[r2SCAN] Ge3SiO (space group P3, #143), (10-11) surface (remark: may be polar): γ_surf = 1.23 J m-2
[r2SCAN] Hf3ZrSi2 (space group Fmm2): volume per atom = 18.8 Å3/atom
[r2SCAN] MoSi2CN3 (space group Pnma, #62), (100) surface: γ_surf = 0.06 J m-2
[r²SCAN+rVV10] Hg2SnSe4 (space group I-4), (001) surface: γ_surf = 0.36 J m-2
[r2SCAN] Sc2TaGaC2 (space group P6_3/mmc, #194): heat of formation = -0.79 eV atom⁻¹
[HSE06] SrMo2O7 (space group P-1, #2): calculated direct gap Eg^dir = 3.24 eV
[r²SCAN+rVV10] CsRbC2O4 (space group Pmc2_1, #26), (102) surface: γ_surf = 0.30 J m-2
[r2SCAN] LaTa2O6 (space group R32): density ρ = 8.02 g/cm³, E_hull (compound itself excluded from the hull) = 78 meV per atom, cohesive energy of the solid = 7.34 eV atom⁻¹, N(EF) = 0.22 per eV per atom
[r2SCAN] nickel monoboride (NiB) (space group I4_1/amd, #141), (110) surface, ISPIN = 1: γ_surf = 1.61 J m-2
[r2SCAN] ZrGaAl (space group Cmmm, #65): shear modulus μ = 75 GPa, Young's modulus = 183 GPa
[r2SCAN] LaBe2Ge2 (space group I4/mmm, #139), (103) surface (remark: on (103), C next to Be, H to Ge and La): dissociative chemisorption energy of CH4 with fragments on neighbouring sites at the r²SCAN level = 0.48 eV
[HSE06] double perovskite calcium magnesium tungstate (remark: without LO-TO splitting): top zone-centre optical mode = 850 1/cm; vs lab value: highest zone-centre phonon = 836 cm⁻¹ (powder, Raman)